## CuZr (Pm-3m), +1.5% biaxial strain in the (111) plane
revPBE results
electronic density of states near the Fermi level (within about 0.2 eV): 1.444 states/eV per atom
⟨vF⟩: 2.807 10⁵ m/s
highest spin magnetic moment among all atomic sites: 0.001 μ_B

## Nb2SeTe3 (P3m1)
LDA results
electronic density of states near the Fermi level (within about 0.2 eV): 1.054 states/eV per atom

## Ir3Cu3Al2 (R-3m)
GGA-PBE results
electronic density of states near the Fermi level (within about 0.2 eV): 0.665 states/eV per atom

## fcc cobalt, +1.2% equibiaxial strain in (001)
GGA-PBEsol results
electronic density of states near the Fermi level (within about 0.2 eV): 1.158 states/eV per atom
⟨vF⟩: 3.729 10⁵ m/s
spin polarization ratio near the Fermi energy: -74.18 %
highest spin magnetic moment among all atomic sites: 1.641 μ_B
strain energy per atom: 2.414 meV per atom
direction-averaged in-plane stress σip (positive for tension): 3.084 GPa
experiment: Co (cubic close-packed (fcc), nanocrystalline, Fm-3m): ordered moment = 1.8 μB (film, 21.6 nm, for Co, 300 K, SQUID magnetometry)